Computed values

## ScY₂Al₂N₅ (R3m), on the lattice of ScIn2Al2N5
MS2 results
directional harmonic mean hole mass ⟨1/mh*⟩⁻¹: 3.419 m_0

## Hf₂Cr₃Si (P6₃/mmc)
PBE results
cell volume per atom: 14.8 Å³/atom

## AlB2-type scandium diboride (P6/mmm), -1% uniaxial strain along [11-20]
SevenNet-l3i5 (machine-learned potential) results
cell volume per atom: 10.0 Å³/atom
measured: unstrained ScB2 (P6/mmm): volume 10.08 Å³/atom (diffraction)

## CuAgGa₂Se₄ (I4̄)
B3LYP results
theoretical minimum direct band gap: 1.584 eV

## Mn₂CoCuSb₂ (P4̄m2), +3% biaxial strain in the (100) plane, other dimensions held
revPBE results
theoretical Eg: 0.00 eV

## TiCoIrAl (Pmmm), -2% biaxial strain in the (010) plane
PBE results
a-axis length: 3.233 Å
lattice parameter b: 4.111 Å
unit-cell edge length c: 3.995 Å
ρ: 10.19 g cm⁻³
average nearest-neighbor distance ⟨dNN⟩: 2.570 Å
shortest Al–X distance (X in the first shell): 2.570 Å

## HfTi₄Se₁₀ (P3̄m1), at 6 GPa
LDA results
cell volume per atom: 18.6 Å³/atom

## TiPtPd₂Si₄ (Pm), -3% uniaxial strain along [010]
PBEsol results
cell volume per atom: 14.8 Å³/atom

## Sb3Se4Br (C2/m)
HSE06@PBE results
theoretical Eg: 1.23 eV

## Re₂WMoO₁₂ (P4mm), -0.8% biaxial strain in the (001) plane
PBEsol results
a-axis length: 5.273 Å
unit-cell edge length c: 7.622 Å
ρ: 6.614 g cm⁻³
average nearest-neighbor distance ⟨dNN⟩: 1.821 Å
shortest W–X distance (X in the first shell): 1.807 Å
d_max from W to its first coordination shell: 2.033 Å

## HfV (P6̄m2)
PET-OMat-S (machine-learned potential) results
remark: without LO-TO splitting
maximum zone-center phonon frequency (no LO-TO splitting): 227 cm-1

## BaBiO2Br (I4mm), +2% uniaxial strain along [110], other dimensions held
PBE results
theoretical minimum direct band gap: 2.235 eV